Calculated properties

Calculations on the strontium silver zinc antimonide Sr3Ag2Zn2Sb4 (P-3m1) with GGA-PBEsol yield a bulk modulus of 48 GPa.

Calculations on intermetallic Nb3Co2Mo2 (R-3m) with PET-OMat-S (machine-learned potential) yield a bulk modulus of 174 GPa.

With MACE-MPA-0 (machine-learned potential), we obtain for InAlB2N4 (P3m1) a bulk modulus of 213 GPa.

With r²SCAN+D3(BJ), we obtain for 1T-TiS2 (P-3m1) a bulk modulus of 44 GPa. Experimentally, TiS2 (P-3m1) has a bulk modulus of 45.9 GPa (by x-ray diffraction under pressure).

Calculations on intermetallic La5Ga2Sn (I4/mcm) with PET-OMat-S (machine-learned potential) yield a bulk modulus of 39 GPa.

Calculations on intermetallic Ta2Nb2Ni5 (Immm) (at the lattice parameters of Ta2Nb2Ir5) with GGA-PBEsol yield a bulk modulus of 80 GPa.

Calculations on Cd2PtSSe2 (P-3m1) with PET-OMAD-S (machine-learned potential) yield a bulk modulus of 80 GPa.

With PET-OMat-S (machine-learned potential), we obtain for intermetallic HfMn2Cu (P4/mmm) a bulk modulus of 104 GPa.